DFT results

Cs6MgP2Te (R-3m)
functional: PBE
net moment: 0.00 μB per atom

stibnite-type Bi2S3
functional: r²SCAN+rVV10
density: 6.81 g/cm³
energy above competing phases: -83 meV/atom
cohesive energy: 3.32 eV/atom
lab value: density = 6.81 g/cm³ (orthorhombic), cohesive energy = 1393.7 kJ/mol (298.15 K, enthalpy of atomisation at 298 K)

SrCa(CO3)2 (#148)
functional: HSE06
energy of formation: -2.35 eV per atom

NbW3S8 (#25)
functional: r²SCAN+rVV10
net moment: 0.00 μB per atom

Rb2Pt3S4 (Fddd)
functional: r2SCAN
density: 6.43 g/cm³
energy above competing phases: -3 meV/atom
cohesive energy: 4.23 eV/atom

UAsTe (#129)
functional: r²SCAN+rVV10
shear modulus: 43 GPa
Young's modulus: 107 GPa

TiWSi (P-62m)
functional: r2SCAN
calculated band gap: 0.00 eV

K2MoO4 (#227)
functional: r2SCAN
density: 3.24 g/cm³
energy above competing phases: 40 meV/atom
cohesive energy: 4.91 eV/atom
lab value: K2MoO4 (monoclinic, C2/m): density = 3.105 g/cm³ (X-ray powder diffraction)

Ba2Ni3F12 (#148)
functional: r²SCAN+U
energy of formation: -2.83 eV per atom

Mn3BiN (#115)
functional: r2SCAN
net moment: 0.00 μB per atom

BaCO3 (Pmmn)
functional: r²SCAN+rVV10
bulk modulus: 74 GPa
lab value: BaCO3 (witherite, Pnma): bulk modulus = 50.4 GPa (single crystal, 298 K, high-pressure X-ray diffraction)

Cs2SeO3 (#164)
functional: r²SCAN+rVV10
energy of formation: -1.64 eV per atom

NaOH (#63)
functional: r²SCAN+rVV10
volume: 9.3 Å³ per atom
lab value: NaOH (P21/m): volume = 10.98 Å³/atom (diffraction)

B2 TaW
functional: PBE
density: 17.78 g/cm³
energy above competing phases: -32 meV/atom
cohesive energy: 8.36 eV/atom
states at Fermi level: 0.80 per eV per atom

BaGeF4 (C2/m)
functional: r²SCAN+rVV10
calculated excess of a free layer's least direct gap over its band gap: 0.20 eV
depth of a free layer's highest filled level below the vacuum's: 6.72 eV
step in the vacuum level across a free layer: 0.00 eV
calculated excess of a free layer's band gap over the crystal's: 0.80 eV
net moment of a free layer: 0 μB per nm²

EuIrZn2Sb (#107)
functional: r2SCAN
calculated band gap: 0.00 eV

Ba2GdMoO6 (#87)
functional: r2SCAN
energy of formation: -3.02 eV per atom

Na3Fe6O10 (#1)
functional: r²SCAN+U
volume: 10.8 Å³ per atom

Hf3Bi (#164)
functional: r²SCAN+rVV10
energy of formation: -0.01 eV per atom

ZnMnFe4O8 (#216)
functional: G₀W₀@r²SCAN
least direct gap within one spin by G0W0 from r2SCAN: 1.68 eV
splitting of the conduction edge between the spins by G0W0 from r2SCAN: 1.79 eV
band gap by G0W0 from r2SCAN: 1.68 eV
splitting of the valence edge between the spins by G0W0 from r2SCAN: 0.25 eV

Hf3Rh2Si3 (#63)
functional: PBE
density: 10.47 g/cm³
energy above competing phases: 15 meV/atom
cohesive energy: 6.53 eV/atom
states at Fermi level: 0.62 per eV per atom

CsAuS2 (#127)
functional: HSE06
calculated least direct gap: 2.53 eV
density: 5.45 g/cm³
energy above competing phases: 56 meV/atom

CuGaS2 (Pna21)
functional: r2SCAN
volume: 18.6 Å³ per atom
lab value: CuGaS2 (I-42d): volume = 18.75 Å³/atom (diffraction)

KAcTi2O6 (R3m)
functional: r²SCAN+rVV10
density: 6.28 g/cm³
energy above competing phases: -2 meV/atom
cohesive energy: 6.57 eV/atom

Li2BaPb3 (P6/mmm)
functional: r2SCAN
energy of formation: -0.51 eV per atom

Hf2N2Te (#194)
functional: r2SCAN
net moment: 0.00 μB per atom

LaEuAl2O6 (#44)
functional: r2SCAN
shear modulus: 121 GPa
Young's modulus: 303 GPa

MnAl2BO6 (#4)
functional: r²SCAN+U
density: 4.11 g/cm³
energy above competing phases: 50 meV/atom

VFeSb (#216)
functional: r2SCAN
largest atomic moment: 1.81 μB
magnetisation: 0.00 T
size of the spin polarisation at Fermi level: 97 %

LiMnGa2O5 (#12), double counting: following, kelvin: 600
functional: PBEsol+DMFT at 600 K
magnetic ions' share of the states at the poorer edge of the gap by DMFT, taken as 0 if there is no gap or a wide band sets it: 64 %
mean lasting moment of the Mn atoms by DMFT: 3.9 μB

InGaO3 II
functional: r2SCAN
energy of formation: -1.97 eV per atom

Ba2HoCu3O6 (#123)
functional: HSE06
remark: 4f moments left out
largest atomic moment: 0.67 μB
magnetisation: 0.00 T